DFT results

EuNiZnAl2 (I4mm)
functional: HISS
density of states N(E) averaged over approximately E$_{F}$ ± 0.2 eV: 0.468 states/eV per atom
spin polarisation near the Fermi level: 0.47 %
maximum site-projected spin moment: 6.959 μB

Pb$_{4}$PBiO (I4mm), at the lattice parameters of Ba$_{4}$PBiO
functional: HSE06
computed min. direct gap: 0.774 eV

MgHfPt2 (Fm-3m)
functional: r2SCAN
remark: without LO-TO splitting
highest phonon wavenumber at q = 0 (without LO–TO splitting): 271 cm-1

MgHgS2 (P-4m2), at 1 GPa
functional: PBEsol
a-axis lattice constant: 4.096 Å
lattice constant c: 5.607 Å
density: 5.101 g/cm3
mean nearest-neighbour distance: 2.458 Å
shortest Mg–neighbor distance in the first coordination shell: 2.433 Å
distance from magnesium to the furthest atom in its first coordination sphere: 2.433 Å

CaAgCu (P4/nmm)
functional: PBEsol
density of states N(E) averaged over approximately E$_{F}$ ± 0.2 eV: 0.476 states/eV per atom
unscreened plasma energy averaged over polarisation directions: 4.538 eV
bare in-plane plasma frequency ω$_{p}$,ab: 5.087 eV
intraband plasma frequency ω$_{p}$ (E ∥ c): 3.167 eV
mean ρ$_{0}$ × λ over crystal directions: 16.99 10⁻¹⁶ Ω m²
basal-plane ρλ: 13.72 10⁻¹⁶ Ω m²

ScInN (R$\bar{3}$m)
functional: SevenNet-0 (machine-learned potential)
formation enthalpy: -0.98 eV per atom

alpha-nitrogen (Pa$\bar{3}$), at a pressure of 1.5 GPa
functional: r2SCAN+D3(BJ)
remark: doubtful: the result may have an error that comes from the set-up or the analysis
softest optical mode frequency at q = 0 (negative if unstable): 38.01 cm-1

Co$_{3}$Al$_{2}$B$_{2}$ (Cmmm)
functional: HSE06
computed electronic band gap: 0.00 eV

Ag2HgSnS3Se (Cm), -1% uniaxial strain along [010]
functional: PET-MAD-S 1.6 (machine-learned potential)
mean atomic volume: 25.4 Å³/atom

B$_{5}$P$_{4}$Sb (Imm2)
functional: GFN1-xTB (tight binding)
remark: without LO-TO splitting
highest phonon wavenumber at q = 0 (without LO–TO splitting): 771 cm-1

Ti$_{3}$VCr$_{2}$N$_{6}$ (C2/m)
functional: r2SCAN+rVV10
formation enthalpy: -1.50 eV per atom

CaPtWO6 (P312)
functional: HSE06
computed electronic band gap: 3.56 eV

Ga3NO3 (R-3m)
functional: LDA
remark: doubtful: it includes the strain energy of another functional's geometry
formation enthalpy: -1.83 eV per atom

TaNb$_{3}$ (Cmcm), at the lattice parameters of TaW$_{3}$
functional: r2SCAN+SOC
density of states N(E) averaged over approximately E$_{F}$ ± 0.2 eV: 1.240 states/eV per atom

ZrSe$_{2}$ (zirconium diselenide) (C2/m)
functional: r2SCAN
computed min. direct gap: 0.950 eV
experiment: ZrSe2 (P-3m1): smallest direct gap = 1.61 eV

NaCl-type sodium bromide
functional: PBEsol+D3(BJ)
mean atomic volume: 24.7 Å³/atom
experiment: volume = 26.64 Å³/atom (diffraction)